titanite-type CaAlSiO4F was studied in HSE, where its volume per atom equals 10.8 Å³/atom. In experiments on it, the volume is 10.75 Å³/atom (diffraction).

GdPd2Ge2 [Fmmm] was studied in HISS, where its volume per atom equals 18.3 Å³/atom.

Hf2Fe2IrRhIn2 [P-4m2, #115] was studied in r²SCAN, where its volume per atom equals 15.9 Å³/atom.

La3Rh2In3 [P-62m] was studied in PET-OMat-S (machine-learned potential), where its volume per atom equals 26.0 Å³/atom.

Within r2SCAN0, the magnesium cadmium zinc sulfide MgCdZn2S4 [I-42m, #121] is found to have a volume per atom of 21.6 Å³/atom.

Within SevenNet-0 (machine-learned potential), the Mg-Ag-Ga compound Mg4AgGa5 [P4/mmm, #123] is found to have a volume per atom of 19.1 Å³/atom.

Within GGA-PBEsol, YRhPdZn [F-43m] is found to have a volume per atom of 16.5 Å³/atom.

Within PET-OMAD-S (machine-learned potential), the Ti-Rh compound TiRh8 [I4/mmm, #139] is found to have a volume per atom of 13.6 Å³/atom.

the Sr-Ag-Au-Bi compound Sr4AgAu3Bi4 [P-43m, #215] was studied in SevenNet-l3i5 (machine-learned potential), where its volume per atom equals 31.0 Å³/atom.

the Y-Ni-Cu-Zn compound YNiCuZn [R3m, #160] was studied in GGA-PBEsol, where its volume per atom equals 16.4 Å³/atom.

NaAg2PS4 [I-42m, #121] was studied in r²SCAN, where its volume per atom equals 22.5 Å³/atom.

Y2SeSTe [Imm2, #44] was studied in GGA-PBEsol, where its volume per atom equals 30.0 Å³/atom.

Within MACE-MPA-0 (machine-learned potential), MgCd2Zn3S6 [P31m] is found to have a volume per atom of 22.6 Å³/atom.

Within SOGGA11, CsRbK2Pt2Te4 [C2] is found to have a volume per atom of 41.6 Å³/atom.

the cesium potassium lithium antimonide CsKLiSb [P21/m, #11] was studied in PET-MAD-S 1.6 (machine-learned potential), where its volume per atom equals 38.8 Å³/atom.

Cs3SO4F [P-43m, #215] was studied in r²SCAN, where its volume per atom equals 23.2 Å³/atom.

Within r²SCAN, RuRh4Pt4 [I4/mmm] is found to have a volume per atom of 14.4 Å³/atom.

Nb4Co4SiGe3 [P-43m, #215] was studied in GGA-PBEsol, where its volume per atom equals 14.8 Å³/atom.

Mo3WCr2Pd2N2 [Fmmm, #69] was studied in MACE-MPA-0 (machine-learned potential), where its volume per atom equals 13.2 Å³/atom.

Within r²SCAN, ilmenite-type nickel titanate (remark: not the ground state) is found to have a volume per atom of 10.0 Å³/atom. When it is measured, the volume is 10.08 Å³/atom (diffraction).

Within r2SCAN+rVV10, the Ni-In-Sn-Bi compound Ni4In2Sn5Bi [P-42m, #111] is found to have a volume per atom of 20.1 Å³/atom.

Within GGA-PBEsol, the lead indium oxide PbIn2O4 [C2/m, #12] is found to have a volume per atom of 16.0 Å³/atom.

Within GGA-PBEsol, the magnesium cadmium sulfide MgCdS2 [P-4m2, #115] is found to have a volume per atom of 23.6 Å³/atom.

the Co-Pt-Ni compound CoPt2Ni [I4/mmm, #139] was studied in r²SCAN, where its volume per atom equals 13.3 Å³/atom.